DFT results

Within PBEsol, the P_Sn defect in SnSi3C4 [P-43m, no. 215] (on 1 of 4 sublattice sites) is found to have a substitution energy of -1.40 eV.

Fe3CoB2 [Fmm2, no. 42] (+1.6% biaxial strain in the (010) plane, {110} in the parent tetragonal cell) was studied in PBE, where its density of states within about 0.4 eV of the Fermi level equals 0.803 states/eV per atom, its spin polarisation near the Fermi level equals -13.19 % and its largest spin moment on one atom equals 1.757 μB.

The Br_Se defect (site 4 of 5) in Zr2Sn2S3Se5 [P1, no. 1] (on 1 of 10 sublattice sites) was studied in PBE+D3(BJ), where its lattice constant a equals 3.739 Å, its lattice constant b equals 6.493 Å, its lattice constant c equals 12.55 Å, its mean distance from the doped site to its 3 nearest neighbours equals 2.882 Å and its change in volume per atom equals 0.979 %.

A sheet of r-BN [R3m] (3 layers) was studied in HSE06@PBE, where its theoretical band gap equals 5.54 eV. When BN (R3m) is measured, the optical gap is 6.15 eV (film, 1 layer, 4 K, deep-UV reflectance contrast).